{"formula": "diamond-cubic germanium", "xc": "PBE", "shear modulus (Hill average) [GPa]": 43.80, "Young's modulus (Hill average) [GPa]": 105.9, "elastic constant C11 [GPa]": 104.5, "elastic constant C12 [GPa]": 38.65, "elastic constant C44 [GPa]": 53.01, "Poisson's ratio (Hill average)": 0.209, "experiment": "shear modulus 54.8 GPa, Young's modulus 138 GPa, C11 128.4 GPa (diamond, 298 K), C12 48.26 GPa (diamond, single crystal, 298 K, adiabatic), C44 67.7 GPa (diamond, single crystal, 300 K), Poisson's ratio 0.278 (diamond cubic, 125 to 375 K)"}
{"formula": "Ge5C3", "sg": "P3m1", "xc": "optB86b-vdW", "calculated band gap [eV]": 0.00}
{"formula": "tantalum pentoxide", "sg": "I4/mmm", "case": "pressure: 5 GPa", "xc": "PBEsol", "volume [Å³ per atom]": 18.3, "experiment": "Ta2O5 (Pmmm) at ambient pressure: volume 12.73 Å³/atom (diffraction)"}
{"formula": "Pt1 Re1 S2 Se2", "sg": "P3m1", "xc": "PBE+D3(BJ)", "density [g/cm³]": 8.995, "mean distance to the nearest neighbour [Å]": 2.450, "lattice constant a [Å]": 3.295, "lattice constant c [Å]": 11.85, "mean distance from the Pt site to its 6 nearest neighbours [Å]": 2.496}
{"formula": "LaYAl2O6", "sg": "P-3m1", "xc": "r2SCAN", "electron effective mass [electron masses]": 0.41}
{"formula": "Ag3 Ir1 Ti4", "sg": "P4/mmm", "xc": "MACE-MPA-0 (machine-learned potential)", "formation energy [eV per atom]": -0.12}
{"formula": "Bi1 Cl4 Cu1", "sg": "Cmmm", "xc": "r2SCAN", "remark": "doubtful", "hole mass (harmonic mean over directions) [m_e]": 1.893}
{"formula": "Ga3 In1 Se3 Te1", "sg": "P3m1", "xc": "PBE+D3(BJ)", "lattice constant a [Å]": 3.913, "lattice constant c [Å]": 16.33, "density [g/cm³]": 5.280, "mean distance to the nearest neighbour [Å]": 2.544, "shortest distance from Te to its first shell of neighbours [Å]": 2.634, "longest distance from Te to its first shell of neighbours [Å]": 2.634}